Calculated properties

Formula	Symmetry	Case	Theory	Remark	Theoretical VBM–CBM gap [eV]	observed
CGaTaTi	P-3m1	cell parameters taken from HfTaGaC	PBEsol	-	0.00	-
YScGaN3	Imm2	at 5 GPa	HSE06	-	1.98	-
α-quartz O2Si	P3221	[11-20], [0001] shear strain component = +1.2%	LDA	-	5.77	unstrained O2Si (quartz, P3121): band gap = 9.0 eV (approximate)
Fe4Pd	C2/m	-	PBEsol	doubtful: it relaxed to a cell whose proportions differ from the given one's by over 8%	0.00	-
MoNb5Sn2	P-4m2	(001) plane strained biaxially by -3%	PBEsol	-	0.00	-
Ba4I2PtTe	P2/m	-	mBEEF	-	0.00	-
Al4Ge2NiY2	I4/mmm	(110) plane strained biaxially by -2.4%	PBEsol	-	0.00	-
AuGa2PSe2	I-4m2	-	HSE06	-	0.62	-
Be2Zn3S5	R3m	-	r²SCAN	-	3.25	-
Mn2Pb	P-62m	-	SCAN+rVV10	-	0.00	-
BrClGe	C2/m	at 2 GPa	rev-vdW-DF2	-	2.16	-
Cs3H3MoO3	R3	-	HSE06	-	4.11	-
Co2Mn3Ni2Pt	Fmm2	(001) plane strained biaxially by -1.2%	HSEsol	-	0.00	-
MoNb2S8Ti	Imm2	at 1.5 GPa	rev-vdW-DF2	-	0.00	-
BaAl2ZrO6	R32	on the lattice of BaAl2TiO6	GW (G₀W₀@r2SCAN)	-	4.83	-
Fe2N	P-31m	-	SCAN	-	0.00	-
tungstenite (S2W)	P63/mmc	[1-100], [0001] shear strain component = +2.4%	DD-r2SCANH	-	1.66	unstrained S2W (P63/mmc): band gap = 1.4 eV (bulk, indirect)
As2Co2La	I4/mmm	-	PBEsol+DMFT	-	0.00	-
Cd3Hg2ZnTe6	P3m1	+1.6% biaxial strain in the (0001) plane	HSE06	-	0.73	-
BaO8Sc4Sr	P-31m	-	HSE06	-	5.62	-
AgHg2ScSe2S2	P1	-	TM	-	0.93	-
Fe2CoAl2Ga2	Fmmm	-4.5% biaxial strain in the (001) plane	r2SCAN-L	-	0.00	-
GaMg	C2/m	-0.8% strain applied along the [001] axis	PBEsol	-	0.00	-
HgIr7	Fm-3m	(111) plane strained biaxially by -1%	PBEsol	-	0.00	-
Pb3Te2Br2	C2/m	-0.75% biaxial strain in the (001) plane	HSE06	-	1.64	-
Ge2Hg2SSe	Pmm2	-	r²SCAN	-	0.00	-
AsLiMgO4	I-4	-	TM	-	3.98	-
B20 AlPt	P213	-0.8% strain applied along the [001] axis	WC	-	0.00	unstrained AlPt (cubic chiral B20 (FeSi type), P213): band gap = 0 eV (metallic, no gap)
1T-NbS2	-	+2% strain applied along the [11-20] axis	HSE06+D3(BJ)	-	0.00	unstrained NbS2 (phase not stated): band gap = 0 eV (a metal, no gap)
CLaRe2Si2Y	Cm	cell parameters taken from LaYFe2CSi2	HSE12	-	0.00	-
Ca2In	Cmc21	-	r²SCAN	-	0.00	-
VS2	Pa-3	spins up-up-down-down	LDA+U	-	0.98	-